With optB86b-vdW, we obtain for zero-dimensional perovskite Cs4PbBr6 (R-3c) a lattice constant a of 13.594 Å and a unit-cell edge length c of 17.222 Å. Measurements on it find a = 13.722, c = 17.299 Å (293 K, diffraction).
Calculations on rhombohedral RbBO2 (R-3c) with r2SCAN yield a lattice constant a of 13.178 Å and a unit-cell edge length c of 7.719 Å. Experimentally, it has a = 13.157, c = 7.743 Å (293 K, diffraction).
Calculations on tetragonal SrWO4 with BEEF-vdW yield a lattice constant a of 5.514 Å and a unit-cell edge length c of 12.251 Å. Experiment gives it a = 5.408 Å (X-ray powder diffraction).
With LAK, we obtain for monoclinic potassium copper gallium selenide K2CuGa3Se6 (C2/c) a lattice constant a of 11.223 Å, a b of 11.243 Å, a unit-cell edge length c of 20.850 Å and a crystallographic angle β of 97.98 deg.
With r2SCAN0, we obtain for sillenite-type Bi12TiO20 a lattice constant a of 10.165 Å. Experimentally, it has a = 10.175 Å.
With PBE, we obtain for geikielite (MgTiO3) a lattice constant a of 5.097 Å and a unit-cell edge length c of 14.033 Å. Experimentally, it has a = 5.054, c = 13.898 Å (diffraction).
With BLYP, we obtain for beta-RuP4 (P-1) a lattice constant a of 4.841 Å, a b of 7.335 Å, a unit-cell edge length c of 7.726 Å, an α of 111.08 deg, a crystallographic angle β of 90.36 deg and a unit cell angle ∠(a, b) of 100.59 deg. Experimentally, it has a = 4.713 Å (diffraction, on the paper's own axes).
Calculations on tetragonal ZrSiS (P4/nmm) with PBE yield a lattice constant a of 3.551 Å and a unit-cell edge length c of 8.153 Å. When ZrSiS (P4/nmm) is measured, a = 3.544, c = 8.055 Å (tetragonal layered, powder XRD).